- Cs2Ag2TiTe4 (P42/mcm, #132): DFT-HSE06 calculated band gap 1.51 eV
- CuIn5O8 (F-43m), +0.5% uniaxial strain along [001]: DFT-r2SCAN calculated band gap 0.00 eV
- VGe2As, nanosheet, strained -0.5% along both in-plane axes: DFT-PBE mean distance to the nearest neighbour 2.504 Å, height between the outermost atoms 4.123 Å, shortest distance from As to its first shell of neighbours 2.447 Å, longest distance from As to its first shell of neighbours 2.712 Å
- PHF2 (P212121, #19), -2.25% isotropic strain within the (001) plane: TPSS calculated smallest direct gap 3.244 eV
- galena (PbS) (Fm-3m, #225): DFT (LDA) volume 25.1 Å³ per atom [measured: volume = 26.15 Å³/atom (diffraction)]
- TaVO4 (Pmn21, #31): SevenNet-0 (machine-learned potential) lowest optical phonon at the zone centre (negative if imaginary) 53.80 cm⁻¹
- Au: DFT-PBE density of states within about 0.2 eV of the Fermi level 0.292 states/eV per atom, mean Fermi velocity 13.24 10⁵ m/s, shear modulus (Hill average) 18.20 GPa, Young's modulus (Hill average) 52.32 GPa, elastic constant C11 154.5 GPa, elastic constant C12 133.1 GPa [measured: shear modulus = 27 GPa, Young's modulus = 82.7 GPa (fcc), C11 = 186 GPa (fcc, single crystal, 298 K), C12 = 163.8 GPa (fcc, single crystal, 298 K, adiabatic)]
- GaScAl2O6 (Pmma), Pmma order with 67% unlike pairs: DFT-r2SCAN volume 9.3 Å³ per atom
- Ag9InGaBi (P3m1, #156): PET-OMAD-S (machine-learned potential) shear modulus (Hill average) 16.15 GPa, Young's modulus (Hill average) 45.76 GPa, elastic constant C11 119.9 GPa, elastic constant C12 79.91 GPa, elastic constant C13 74.67 GPa, elastic constant C33 130.2 GPa
- Al3PSb2 (Imm2): PET-OMat-S (machine-learned potential) energy of formation -0.27 eV per atom
- rock salt InN: DFT-PBEsol bulk modulus 181 GPa [measured: bulk modulus = 170 GPa (rocksalt)]
- In4Ga4P5As3 (Cm, #8), ordering with Cm symmetry, 58% of pairs unlike: DFT-PBE energy relative to the Cm order with 50% unlike pairs -0.964 meV/atom
- CsBiF6 (R-3, #148), +1% isotropic strain within the (0001) plane: DFT-PBE (remark: doubtful) lattice constant c 8.439 Å [measured: unstrained CsBiF6 (R-3): a = 7.93, c = 8.27 Å (powder)]
- MgGeO3 (Cm, #8): SevenNet-0 (machine-learned potential) energy of formation -1.97 eV per atom [measured: MgGeO3 (phase not stated): formation enthalpy = -1208.3 kJ/mol (298 K)]
- 3C-SiC (F-43m, #216), under biaxial strain of +2% in the (001) plane, other dimensions fixed: DFT-PBEsol lowest optical phonon at the zone centre (negative if imaginary) 750.2 cm⁻¹, mean electronic relative permittivity 7.191, long-wavelength refractive index (mean over directions) 2.682, birefringence (extraordinary less ordinary index) -0.017 [measured: unstrained SiC (3C, F-43m): electronic permittivity = 6.52 (index squared extrapolated to zero photon energy, refractive index extrapolation), refractive index = 2.6916 (at 498 nm); unstrained SiC (phase not stated): size of the birefringence = 0.043 (single crystal, at 589 nm)]
- Ge2SbAuTe5 (P3m1, #156), -2% isotropic strain within the (0001) plane: rev-vdW-DF2 volume 27.2 Å³ per atom
- InAl2BP4 (P3m1): DFT-PBEsol (remark: doubtful: it includes the strain energy of another functional's geometry) energy of formation -0.18 eV per atom
- TiNb4C2N3 (R3m): PET-MAD-S 1.6 (machine-learned potential) shear modulus (Hill average) 108.2 GPa, Young's modulus (Hill average) 283.2 GPa, elastic constant C11 377.0 GPa, elastic constant C12 152.0 GPa, elastic constant C13 202.3 GPa, elastic constant C33 353.6 GPa
- K4CdP2 (R-3m, #166): DFT (LDA) volume 33.2 Å³ per atom
- ordered CsI0.5Br0.5 (Fm-3m, #225), -0.8% isotropic strain within the (001) plane: DFT-PBEsol volume 42.0 Å³ per atom
- Cu2NiMn3O8 (R-3m, #166): PBE+U volume 10.7 Å³ per atom
- YCd4BiO4 (P4/mmm, #123): DFT-PBE bulk modulus 69 GPa
- YGaAl2N4 (C2/m, #12): DFT-PBEsol (remark: without LO-TO splitting) top optical phonon 702 cm⁻¹
- NbN (Fm-3m): DFT-PBEsol density of states within about 0.2 eV of the Fermi level 0.498 states/eV per atom